Simulation summary

We ran r2SCAN+D3(BJ) on MoReS2Te2 (Pmn21) and found that its computed E_gap is 0.00 eV.
We ran GGA-PBE on tetragonal InKClBr (P4mm, no. 99) ((100) biaxial strain, ε = -1%) and found that its computed E_gap is 2.59 eV.
We ran PBE0@PBE on trigonal ordered Ga0.5Al0.5As (P3m1, no. 156) and found that its computed E_gap is 1.89 eV.
When monoclinic ordered Cd0.25Zn0.75O (Pm, no. 6) (uniaxially strained by +2% along [010]) is calculated with PBE+D3(BJ), the computed E_gap is 0.36 eV. In experiments on Cd0.25Zn0.75O (alloy, P63mc), the band gap is 2.46 eV (film, near-band-edge luminescence).
When 4H-germanium carbide (P63mc, no. 186) (+2% biaxial strain parallel to (0001), zero out-of-plane strain) is calculated with HSE, the computed E_gap is 2.98 eV.
We ran HSE06@PBE on 8H-zinc sulfide ((0001) biaxial strain, ε = -1%) and found that its computed E_gap is 3.21 eV. In the lab, unstrained ZnS (8H, P63mc) shows a band gap of 3.83 eV.
We ran rev-vdW-DF2 on orthorhombic PdSeS (Pca21, no. 29) ((001) biaxial strain, ε = -2%) (remark: doubtful: the gap is so narrow that the bands may be crossed or inverted) and found that its computed E_gap is 0.08 eV. Experimentally, unstrained PdSeS (PdS2 type) has a band gap of 0.65 eV.
We ran r2SCAN+D3(BJ)-ATM+SOC on cubic ordered Hf0.5Zr0.5Mo2 (F-43m, no. 216) and found that its computed E_gap is 0.00 eV.
We ran GGA-PBEsol on orthorhombic Mg6SeTe5 (Cmmm, no. 65) and found that its computed E_gap is 0.52 eV.
We ran LDA on tetragonal NbHfO4 (P-4m2, no. 115) (with the lattice vectors of HfTiO4) and found that its computed E_gap is 0.00 eV.
When MnP-type palladium monosilicide is calculated with PW91, the computed E_gap is 0.00 eV. Experiment gives it a band gap of 0 eV (B31, a metal, no gap).
When tetragonal Y8O8STe3 (P4/mmm, no. 123) (pressure: 8 GPa) is calculated with GGA-PBEsol, the computed E_gap is 1.13 eV.
We ran r²SCAN on trigonal PtCoMn (P3m1, no. 156) and found that its computed E_gap is 0.00 eV.
When cubic ordered In0.75Ga0.25As (P-43m, no. 215) is calculated with mBJ, the computed E_gap is 0.46 eV. In the lab, In0.75Ga0.25As (alloy, F-43m) shows a band gap of 0.57 eV (13 K, photoluminescence).
When alpha-NaS (P-62m) (at 0.5 GPa) is calculated with PBE+D3, the computed E_gap is 0.79 eV.
When RhAuCu2Zn4 (Pmmm) is calculated with WC, the computed E_gap is 0.00 eV.